First-principles data

| crystal | space group | case | experiment | functional | remark | result |
|---|---|---|---|---|---|---|
| Pt3NiS4 | Pmmm, No. 47 | - | - | PBE | doubtful | shear modulus (VRH average) 32.35 GPa; aggregate Young's modulus Y (VRH) 89.13 GPa; νH 0.378; longitudinal acoustic velocity (polycrystalline average) 4.337 km s⁻¹; transverse sound velocity vt of the polycrystalline aggregate 1.923 km s⁻¹; elastic Debye temperature θD 245.1 K |
| 4H-Ag | P63/mmc | (0001) surface, 11.7 Å film | Ag (Fm-3m): mean surface energy = 1.14 J/m² (crystal-vapour) | r²SCAN | - | surface energy per unit area 0.92 J m⁻² |
| MnFeGaAs(001) surface | P21, No. 4 | film thickness 14.1 Å | - | SevenNet-0 (machine-learned potential) | - | surface energy per unit area 0.89 J m⁻² |
| Ge3Si2C | Cm | - | - | optB86b-vdW | - | average DOS within approximately ±0.4 eV of the Fermi level 0.100 states/eV per atom |
| wurtzite CdTe | P63mc | (10-10) surface, 7.9 Å film | CdTe (zinc blende, F-43m): electron affinity = 4.3 eV | HSE06@PBE | - | electron affinity χ 3.59 eV |
| Pt2Se3Te | - | sheet | - | PBE+D3(BJ) | doubtful | vacuum work function 4.57 eV |
| V5S4 | I4/m, No. 87 | selenium substituting for sulfur (Se(S)), 1-in-12 replacement | - | r²SCAN | - | substitution energy E_sub 0.82 eV |
| zinc-blende GaN | F-43m | (110) surface, 9.6 Å film | bulk GaN (zinc blende, F-43m): band gap = 3.28 eV (direct) | vdW-DF | - | theoretical smallest valence-to-conduction band gap at the same k-point 1.624 eV |
| CaF2-type CoSi2(111) surface | - | film thickness 15.4 Å | - | PBE | - | theoretical bandgap energy 0.00 eV |
| tetrataenite (NiFe) | - | (101) face, film thickness 8.1 Å | - | RPBE | - | magnetic moment per atom 1.69 μB per atom |
| ZrWC2(11-20) surface | P-6m2, No. 187 | film thickness 7.7 Å | - | PBEsol | - | mean nearest-neighbour (NN) spacing 2.124 Å; extent of the slab's atomic coordinates along the surface normal 6.402 Å; separation of the closest pair of atoms 2.021 Å |
| LiCu2Sn(10-10) surface | P63/mmc, No. 194 | film thickness 7.3 Å | - | LDA | - | mean nearest-neighbour (NN) spacing 2.430 Å; extent of the slab's atomic coordinates along the surface normal 6.061 Å; separation of the closest pair of atoms 2.377 Å |
| CrMoCN | P-6m2, No. 187 | neutral carbon-on-nitrogen antisite (C(N)), periodic cell with 32 atoms | - | PBEsol | - | average DOS within approximately ±0.4 eV of the Fermi level 0.367 states/eV per atom |
| Zr2Ir | I4/mcm | - | band gap = 0 eV (a metal, no gap) | LDA | - | theoretical bandgap energy 0.00 eV |
| CoNiAl2(001) surface | P21, No. 4 | film thickness 18.3 Å | - | vdW-DF2 | - | vacuum work function 4.40 eV |
| LaBC | I4mm, No. 107 | - | - | r²SCAN | - | average DOS within approximately ±0.4 eV of the Fermi level 0.379 states/eV per atom |